tantalum diselenide (TaSe₂), 2D form, uniaxial ΔL/L0 = +1% along the in-plane direction orthogonal to a shortest lattice vector
functional: WC
theoretical band-gap energy: 0.0 eV

TaNbO₅ in Pmn2₁, ε_[001] = +2%, uniaxial
functional: HSE06@PBE
theoretical band-gap energy: 4.0 eV

spinel tin nitride in Fd-3m, external pressure of 3 GPa
functional: HSE06@PBE
theoretical band-gap energy: 1.7 eV
experiment: Sn3N4 (γ, spinel, Fd-3m) at ambient pressure: band gap 1.6 eV (direct, approximate)

Ti₄GeSi₇ in C2, ε_[001] = +2.4%, uniaxial
functional: PBEsol
theoretical band-gap energy: 0.0 eV

HgMgSeTe in Pmm2
functional: HSEsol
theoretical band-gap energy: 1.0 eV

Ga4P2AsSb in Pmm2, +2% biaxial strain in the (100) plane
functional: PBEsol
theoretical band-gap energy: 0.0 eV

MgZn₂O₃ in P6₃mc
functional: PBEsol
theoretical band-gap energy: 1.3 eV
experiment: MgZn2O3 (alloy, P63mc): band gap 3.99 eV (film, optical transmission)

tetragonal BaTiO3 in P4mm, -1% uniaxial strain along [001]
functional: TPSS
theoretical band-gap energy: 2.0 eV
experiment: unstrained BaTiO3 (tetragonal, P4mm): band gap 3.2 eV

ScGe2SbSe5 in P3m1
functional: HSE06
theoretical band-gap energy: 1.0 eV

In₃GaO₆ in R-3, R-3-type order, 12% pairs of dissimilar atoms
functional: PBE
theoretical band-gap energy: 1.2 eV

Li₂TaNbO₆ in R-3, uniaxial strain ∥ [0001]: +2.4%, transverse dimensions constant
functional: optB88-vdW
theoretical band-gap energy: 2.9 eV

NbW₃ in Cmmm, (001) in-plane biaxial strain of +3%
functional: PBEsol+SOC
theoretical band-gap energy: 0.0 eV